Within r²SCAN, tetragonal IrLi4O5 (I4/m) is found to have a lattice constant a of 6.592 Å and a unit-cell edge length c of 3.913 Å.
Within PBEsol, the (110) surface of La3NTeSe (P21/m) (7.6 Å film) is found to have a surface energy of 0.73 J m-2.
Within HSE06, monoclinic In2Mg (Cm) (remark: doubtful: it includes the strain energy of another functional's geometry) is found to have a ΔE_f of -0.04 eV/atom.
The point defect Ta_Sc (13-fold site) in rhombohedral Sc3Ge2 (R-3) (1 of 18 replaced) was studied in HSE06, where its substitutional energy equals 1.37 eV.
The neutral point defect Va_Pd in tetragonal Cu4PdY5 (P4/mmm) (40-atom supercell, elemental reference states) was studied in HSE06 (remark: doubtful: it includes the strain energy of another functional's geometry), where its E_form equals 2.53 eV.
Within r²SCAN, Fe substituting for Os in OsClBr3 (Cc) (1 in 6) (remark: doubtful: it includes the strain energy of another functional's geometry) is found to have a substitutional energy of -1.95 eV.
Within vdW-DF-C09, the (010) surface of Y6AuSe5 (C2/m) (18.2 Å film) is found to have an electronic density of states near the Fermi level (within about 0.2 eV) of 0.393 states/eV per atom.
Within HSE06, Ru substituting for Cr in TaCr2 (Fd-3m) (1 in 16) is found to have a substitutional energy of -1.13 eV.
A (111) film of AuGa2 (about 10 Å thick, with Sb for the outermost Ga) was studied in PBEsol, where its work function φ equals 4.21 eV.
Experimentally, AgCNS (C2/c) has a band gap of 3.4 eV (powder, nanostructure, diffuse reflectance). Within HSE06, orthorhombic AgCNS (Pnnm) (remark: doubtful: the cell isn't fully relaxed) is found to have a calculated largest E_g near the Fermi energy of 3.425 eV and a calculated energy gap between occupied and unoccupied states of 3.425 eV.
Within PBEsol, the neutral point defect Va_Cu in tetragonal SnCu2MgTe4 (P-42m) (32-site supercell) is found to have an electronic density of states near the Fermi level (within about 0.4 eV) of 0.391 states/eV per atom.
Within HSEsol, a (110) film of RhIrW2 (slab thickness of about 8 Å) is found to have an electronic density of states near the Fermi level (within about 0.2 eV) of 0.731 states/eV per atom.